Computed values

With optB88-vdW, we obtain for 1T-TiSe$_2$ (remark: without LO-TO splitting) an ω$_{max}$(Γ) of 286 cm^-1.
Experimentally, Zn3P2S8 (P-4n2) has a band gap of 3.12 eV (optical). Calculations on Zn$_3$P$_2$S$_8$ (P$\bar{4}$n2, tetragonal) (r²SCAN-relaxed geometry) with QSGW with the vertex yield a calculated band-gap energy of 4.39 eV.
Experiment gives NbTbBa2O6 (I4/m) a volume of 15.19 Å³/atom (diffraction). Calculations on NbTbBa$_2$O$_6$ (I4/m, tetragonal) with r2SCAN0 yield a mean atomic volume of 15.0 Å3/atom.
Calculations on Bi$_3$TeO$_9$B (P6$_3$, hexagonal) with r2SCANh yield a calculated direct band gap of 4.14 eV.
In the lab, FeF2 (P42/mnm) shows a bulk modulus of 100 GPa (rutile, single crystal, 298 K, isothermal, K' fixed at 4.65, X-ray diffraction compression). Calculations on rutile-type FeF$_2$ with r2SCAN+rVV10 yield an incompressibility of 115 GPa.
Calculations on Th3P4-type La$_3$Te$_4$ with rev-vdW-DF2 yield a calculated band-gap energy of 0.00 eV.
When CaGeO3 (Pnma) is measured, a = 5.27, b = 7.447, c = 5.261 Å (single crystal, 295 K, single-crystal X-ray diffraction, on the paper's own axes). Calculations on CaGeO3 perovskite (Pnma) with MS2 yield a length of lattice vector a of 5.278 Å, a cell parameter along the b axis of 7.440 Å and a lattice parameter c of 5.258 Å.
In experiments on Mn2SrAs2 (P-3m1), the ordered moment is 3.6 μB (trigonal CaAl2Si2-type, for Mn, neutron diffraction). With GGA-PBEsol, we obtain for Mn$_2$SrAs$_2$ (P$\bar{3}$m1, trigonal) a local spin moment on Mn of 3.27 μ_B.
With GGA-PBEsol, we obtain for ZrGeTe4 (Cmc21) a calculated direct band gap of 0.24 eV.
As measured, NdB6 (Pm-3m) has a volume of 10.05 Å³/atom (diffraction). Calculations on NdB$_6$ (Pm$\bar{3}$m, cubic) with AM05 yield a mean atomic volume of 9.9 Å3/atom.
Calculations on Cu$_3$N (Pm$\bar{3}$m, cubic) with SCAN (remark: the highest polar mode's) yield a Γ-point TO mode frequency of 678 cm^-1.
With GGA-PBE, we obtain for V$_2$NaO$_4$ (C2/c, monoclinic) a longitudinal velocity of sound of 5.86 km/s, a speed of sound (shear) of 3.20 km/s and a characteristic Debye temperature Θ of 413 K.